Computed values

1. MnCl₂ (manganese chloride) (C2/m), strained +3% in shear between [010] and [100]: rev-vdW-DF2 ⟨dNN⟩ 2.505 Å, minimum first-shell coordination distance d_min of Cl 2.505 Å, maximum first-shell Cl–neighbour separation r_max 2.539 Å
2. Fe₂Ni₃Ag₃ intermetallic (P4mm): LAK (remark: doubtful) spin polarization near the Fermi level -72.26 %
3. SbFeNi₂O₆ (R3): PBE (remark: doubtful) electronic density of states near the Fermi level (within about 0.2 eV) 0.241 states/eV per atom, spin polarization near the Fermi level -99.26 %
4. Ti₂CS₂ (I4/mmm): PBE+D3(BJ) C44 18.30 GPa
5. HfO2 (P42/nmc), -2% biaxial strain in the (001) plane: HSE06@PBE computed minimum direct band gap 6.587 eV; vs lab value: unstrained HfO2 (monoclinic, P21/c): smallest direct gap = 5.61 eV (powder, 300 K, diffuse reflectance)
6. LaHg₂ intermetallic (P6/mmm), (0001) in-plane biaxial strain of -3%: r2SCAN (remark: without LO-TO splitting) highest phonon wavenumber at q = 0 (without LO–TO splitting) 134 1/cm
7. HgZn₅S₆ (mercury zinc sulfide) (P3m1): MACE-MPA-0+D3(BJ) (machine-learned potential) mean atomic volume 20.5 A^3/atom
8. CoNiB₂ (cobalt nickel boride) (Pmn2₁): PET-OMat-S (machine-learned potential) formation energy -0.31 eV atom⁻¹
9. Y₂CdS₄ thiospinel, (001) in-plane biaxial strain of +3%: r2SCAN conduction-band effective mass 0.26 m₀
10. Ga₃P₂As (P3m1), (0001) in-plane biaxial strain of +1.6%: PBE+D3 conduction-band effective mass 0.19 m₀
11. GdMn₄Si₂ (gadolinium manganese silicide) (Pnnm): PBE+U magnetization M 0.90 μ_B/atom
12. TiSiO₄ (C2): revPBE (remark: doubtful) harmonic average of the effective mass of holes over crystal directions 1.758 m₀